Compound, Space group, Case, observed, Functional, Remark, Result
trigonal GaBAsSb, No. 156, -, -, MS2, -, DOS within ~0.2 eV of EF 0.391 states/eV per atom; mean carrier speed at the Fermi energy 8.693 10⁵ m/s
monoclinic TiMoH, No. 8, under biaxial strain of -2.4% in the (100) plane, -, PBE, -, DOS within ~0.2 eV of EF 0.732 states/eV per atom; mean carrier speed at the Fermi energy 3.462 10⁵ m/s; E_strain 13.13 meV/atom; half-trace of the in-plane stress tensor (compression negative) -7.409 GPa
trigonal Fe2Co5Pd3, No. 156, -, -, LDA, -, DOS within ~0.2 eV of EF 1.361 states/eV per atom; spin polarization around the Fermi energy -35.80 %; maximum site-projected spin moment 2.311 Bohr magnetons
L12 Ni3Fe, -, with the lattice vectors of Ni3Al, "unstrained Ni3Fe (Pm-3m): ordered moment = 2.75 μB (for Fe, neutron diffraction)", revPBE, -, DOS within ~0.2 eV of EF 0.733 states/eV per atom; mean carrier speed at the Fermi energy 3.035 10⁵ m/s; spin polarization around the Fermi energy -58.02 %; maximum site-projected spin moment 2.919 Bohr magnetons
PtSTe, P3m1, at 0.5 GPa, -, PBE+D3(BJ), -, DOS within ~0.2 eV of EF 0.262 states/eV per atom; mean carrier speed at the Fermi energy 4.906 10⁵ m/s
rhombohedral Co3Cu4, No. 166, under biaxial strain of +3% in the (0001) plane, -, PBEsol, -, DOS within ~0.2 eV of EF 0.986 states/eV per atom; spin polarization around the Fermi energy -65.19 %; maximum site-projected spin moment 1.604 Bohr magnetons; E_strain 22.63 meV/atom; half-trace of the in-plane stress tensor (compression negative) 10.63 GPa
NiPt, R-3m, -, "Ni0.5Pt0.5 (alloy, Fm-3m): ordered moment = 0.28 μB (for Ni, magnetic diffuse neutron scattering)", LAK, -, DOS within ~0.2 eV of EF 0.396 states/eV per atom; mean carrier speed at the Fermi energy 7.153 10⁵ m/s; spin polarization around the Fermi energy -20.52 %; maximum site-projected spin moment 1.099 Bohr magnetons
orthorhombic Ir2NiCuAl4, No. 65, +2.4% strain applied along the [010] axis, -, PBEsol, -, DOS within ~0.2 eV of EF 0.328 states/eV per atom; E_strain 2.761 meV/atom; uniaxial stress (tension positive) 2.537 GPa
tetragonal CdBe2Ge2, No. 129, -, -, WC, doubtful, DOS within ~0.2 eV of EF 0.173 states/eV per atom
orthorhombic NbAlB4, No. 47, under biaxial strain of -1.2% in the (100) plane, -, r²SCAN+rVV10, -, DOS within ~0.2 eV of EF 0.200 states/eV per atom
rhombohedral Ta2Nb2C3Si, No. 160, -0.75% strain applied along the [0001] axis, -, LDA, -, DOS within ~0.2 eV of EF 0.534 states/eV per atom; E_strain 0.611 meV/atom; uniaxial stress (tension positive) -2.077 GPa
trigonal PtBi2, No. 164, starting from the P-3m1 structure, -, rSCAN, -, DOS within ~0.2 eV of EF 0.605 states/eV per atom
PtMnSi, F-43m, -, -, PBEsol, -, DOS within ~0.2 eV of EF 0.358 states/eV per atom; mean carrier speed at the Fermi energy 5.547 10⁵ m/s; spin polarization around the Fermi energy 65.88 %; maximum site-projected spin moment 3.084 Bohr magnetons
TaSnS3Se, -, sheet, -, LDA, -, DOS within ~0.2 eV of EF 0.390 states/eV per atom
orthorhombic ScB3N4, No. 25, -, -, PBE+D3(BJ), doubtful, DOS within ~0.2 eV of EF 0.113 states/eV per atom
rhombohedral In2NSb, No. 166, -, -, PBE, -, DOS within ~0.2 eV of EF 0.432 states/eV per atom; mean carrier speed at the Fermi energy 6.896 10⁵ m/s
monoclinic SnWS4, No. 10, -, -, r²SCAN+rVV10, -, DOS within ~0.2 eV of EF 0.275 states/eV per atom
WMoN2, P3m1, at 6 GPa, -, revPBE, -, DOS within ~0.2 eV of EF 0.348 states/eV per atom
CaCu5-type LaCo5, -, under 12 GPa pressure, "LaCo5 (P6/mmm) at ambient pressure: ordered moment = 1.76 μB (for Co, 293 K, time-of-flight neutron powder diffraction)", PBEsol, -, DOS within ~0.2 eV of EF 1.518 states/eV per atom; spin polarization around the Fermi energy -68.88 %; maximum site-projected spin moment 1.353 Bohr magnetons
SbGaAs2, P-4m2, -, -, LDA, -, DOS within ~0.2 eV of EF 0.478 states/eV per atom; mean carrier speed at the Fermi energy 5.175 10⁵ m/s
cubic LiZn, No. 221, -, -, PBEsol, -, DOS within ~0.2 eV of EF 0.305 states/eV per atom
orthorhombic VWN2, No. 44, -, -, PBE, -, DOS within ~0.2 eV of EF 0.527 states/eV per atom; mean carrier speed at the Fermi energy 3.843 10⁵ m/s
trigonal Al2NAs, No. 156, with the lattice vectors of Ga2NAs, -, vdW-DF, -, DOS within ~0.2 eV of EF 0.118 states/eV per atom
MnBi, P63/mmc, -1.2% biaxial strain in the (0001) plane, "unstrained MnBi (NiAs type, P63/mmc): ordered moment = 3.8 μB (powder, for Mn, 293 K, magnetic form factor extrapolated to zero scattering vector, neutron diffraction)", rVV10, -, DOS within ~0.2 eV of EF 0.488 states/eV per atom; mean carrier speed at the Fermi energy 5.455 10⁵ m/s; spin polarization around the Fermi energy 2.44 %; maximum site-projected spin moment 3.437 Bohr magnetons; half-trace of the in-plane stress tensor (compression negative) -1.162 GPa
rhombohedral MgCuO2, No. 166, -, -, PBE, -, DOS within ~0.2 eV of EF 0.799 states/eV per atom; mean carrier speed at the Fermi energy 1.315 10⁵ m/s; spin polarization around the Fermi energy -100 %; maximum site-projected spin moment 0.598 Bohr magnetons
monoclinic RuNi3Si4, No. 6, "(001) biaxial strain, ε∥ = +1%, ε⊥ = 0", -, PBE, -, DOS within ~0.2 eV of EF 0.239 states/eV per atom; E_strain 3.197 meV/atom; half-trace of the in-plane stress tensor (compression negative) 3.934 GPa
Ti3AlC, Pm-3m, at 6 GPa, -, PBE, -, DOS within ~0.2 eV of EF 0.551 states/eV per atom
Ga2Sb2Se3Te3, Cm, -, -, r2SCAN, -, DOS within ~0.2 eV of EF 0.124 states/eV per atom
hexagonal ZrWC2, No. 187, under biaxial strain of +2.4% in the (0001) plane, -, PBEsol, -, DOS within ~0.2 eV of EF 0.645 states/eV per atom; mean carrier speed at the Fermi energy 2.947 10⁵ m/s; E_strain 23.22 meV/atom; half-trace of the in-plane stress tensor (compression negative) 13.27 GPa
orthorhombic Cu2GeSe3, -, under biaxial strain of -0.5% in the (001) plane, -, r2SCAN, -, DOS within ~0.2 eV of EF 0.124 states/eV per atom
monoclinic Fe4CoNi, No. 6, -, -, r2SCAN, -, DOS within ~0.2 eV of EF 0.597 states/eV per atom; spin polarization around the Fermi energy -57.55 %; maximum site-projected spin moment 2.773 Bohr magnetons
orthorhombic Zn3O2Te, No. 44, -, -, PBE, -, DOS within ~0.2 eV of EF 0.104 states/eV per atom